Simulation summary

Compound & Symmetry & Case & measured & Functional & Remark & Result \\
\hline
InGaAlN3 & P3m1 & - & - & PET-OMAD-S (machine-learned potential) & - & c$_{44}$ 64.64 GPa; Poisson's ratio (Hill) 0.294; theoretical Vickers hardness (H$_{v}$, empirical model) 11.85 GPa; longitudinal wave speed c$_{L}$ in a polycrystal 6.895 km s⁻¹; transverse elastic wave velocity in the polycrystal 3.723 km s⁻¹; elastic Debye temperature θ$_{D}$ 534.5 K \\
Ga$_{3}$Ti$_{2}$Hf$_{3}$ & #193 & neutral antisite Ti on the Ga sublattice (Ti$_\text{Ga}$), 32-atom supercell & - & LDA & - & average outward movement of the atoms coordinating the defect site -0.016 Å; largest host-atom relaxation distance 0.099 Å \\
WSiC2 & R3m & (11-20) surface, 9.3 Å film & - & PBE & - & surface energy 1.92 J/m² \\
Al4PAs2Sb & P3m1 & (11-20) surface, 10.2 Å film & - & PBE & - & VBM depth below vacuum 5.00 eV \\
(110) 3C-silicon carbide surface & - & 10.8 Å thick hydrogen-passivated film & - & PBEsol & - & VBM depth below vacuum 5.05 eV \\
(001) zinc metaphosphate surface & #15 & film thickness 9.5 Å & - & vdW-DF-cx & - & VBM depth below vacuum 7.33 eV \\
titanium cobalt antimonide & #160 & neutral antisite Co on the Ti sublattice (Co$_\text{Ti}$), 24-atom supercell, -2% in-plane biaxial strain, (111)-oriented in the ordered crystal's frame & - & PBEsol & doubtful: the moment doesn't fit the electron count, so bands are partly filled on this k-mesh & net magnetic moment of the simulation cell (spin only) 4.58 Bohr magnetons; largest on-site spin moment 2.096 Bohr magnetons \\
Sn$_{8}$Ge$_{4}$Pb$_{3}$Si & #156 & - & - & PET-OMAD-S (machine-learned potential) & - & incompressibility 43 GPa \\
Y$_{3}$C$_{2}$I & #164 & - & - & HSEsol & doubtful: the step to a band edge, which was taken from another method's bands, may not hold here & calculated energy gap 1.01 eV \\
(101) dizirconium silicide surface & #140 & film thickness 4.1 Å & - & LDA & - & work function 3.71 eV \\
(111) CaF2-type cobalt disilicide surface & - & film thickness 12.4 Å & - & PBE & - & surface energy 1.45 J/m² \\
SnNbS$_{4}$ & #10 & - & - & PBE+D3(BJ) & - & N(E) within ~0.2 eV of E$_{F}$ 0.446 states/eV per atom \\
(110) L10 NiFe surface & - & film thickness 3.5 Å & - & PW91 & - & N(E) within ~0.2 eV of E$_{F}$ 0.980 states/eV per atom; near-E$_{F}$ spin polarization -63.14 %; largest on-site spin moment 2.857 Bohr magnetons \\
Sn$_{2}$AgIrHf$_{2}$ & #160 & neutral antisite Ir on the Hf sublattice (Ir$_\text{Hf}$) (10-fold site), 24-atom supercell & - & LDA & - & average outward movement of the atoms coordinating the defect site -0.013 Å; largest host-atom relaxation distance 0.065 Å \\
MgHgS2 & R3m & (11-20) surface, 6.1 Å film & - & PBEsol+D3(BJ) & - & EA 3.83 eV \\
AlNi & P4/mmm & - & AlNi (Pm-3m): volume = 11.96 Å³/atom (diffraction) & PBE & doubtful & average volume per atom 12.1 Å³/atom \\
(11$\bar{2}$0) lanthanum yttrium oxide surface & #156 & film thickness 7.6 Å & - & LAK & doubtful: it includes the strain energy of another functional's geometry & surface energy 1.22 J/m² \\
AlCuSiSe$_{4}$ & #82 & neutral antisite Se on the Si sublattice (Se$_\text{Si}$), 35-atom cell, μ$_{i}$ = μ$_{i}$(pure element) & - & PBEsol & doubtful: it includes the strain energy of another functional's geometry & formation energy 2.37 eV \\
CoCuAl & F-43m & - & - & EAM (force field) & - & lowest zone-centre optic mode frequency (negative when imaginary) 204.3 1/cm \\
(100) manganese selenite surface & #62 & film thickness 12.0 Å & - & LDA & not the ground state & calculated energy gap 0.93 eV \\
GaIn$_{3}$Se$_{4}$ & #6 & 2D sheet, 2-layer stack & - & HSE06 & doubtful & VBM depth below vacuum 5.94 eV \\
BP & I-4m2 & under +1.6% of biaxial strain in the (001) plane & unstrained BP (adamantine, F-43m): band gap = 2.0 eV (300 K) & r2SCAN & - & calculated largest gap near E$_{F}$ 1.092 eV; calculated energy gap between occupied and unoccupied states 1.092 eV \\
Al$_{4}$Sb$_{3}$As & #215 & - & - & PBE & - & formation energy -0.22 eV atom⁻¹ \\
MgCd2Zn3O6 & Cm & neutral Cd-on-Zn antisite (site 1 of 3), 36-atom cell, from the pure elements & - & PBE+D3 & doubtful: it includes the strain energy of another functional's geometry & formation energy 1.30 eV \\
NaRbHI & #99 & Te at the I position (Te$_\text{I}$), 25% Te doping & - & HSE06 & - & calculated largest gap near E$_{F}$ 3.366 eV; calculated energy gap between occupied and unoccupied states 0.000 eV; net magnetic moment of the simulation cell (spin only) 1 Bohr magnetons; largest on-site spin moment 0.451 Bohr magnetons \\
(11$\bar{2}$0) AlGaO$_{3}$ surface & #161 & film thickness 4.9 Å & - & PBE & - & VBM depth below vacuum 6.80 eV \\
alpha-ThSi2-type lanthanum disilicide & - & neutral Si self-interstitial (Si$_\text{i}$), 30-atom supercell & - & PBEsol & - & N(E) within ~0.4 eV of E$_{F}$ 0.485 states/eV per atom \\
GaIn$_{2}$Se$_{3}$ & #8 & 2D sheet, 1L & - & PET-OMat-S+D3(BJ) (machine-learned potential) & - & formation energy -0.44 eV atom⁻¹ \\
ZnCo$_{2}$Fe & #123 & - & - & PBE & - & lowest zone-centre optic mode frequency (negative when imaginary) 179.9 1/cm \\
(11$\bar{2}$0) Ni$_{2}$SSe surface & #187 & film thickness 7.0 Å & - & PET-OMat-S (machine-learned potential) & - & surface energy 0.25 J/m² \\
CuCo$_{2}$ & #139 & - & - & PBE & without LO-TO splitting & highest phonon wavenumber at q = 0 (without LO–TO splitting) 261 1/cm \\
(100) NiTiSi$_{2}$ surface & #31 & film thickness 7.6 Å & - & PBEsol & - & work function 4.46 eV \\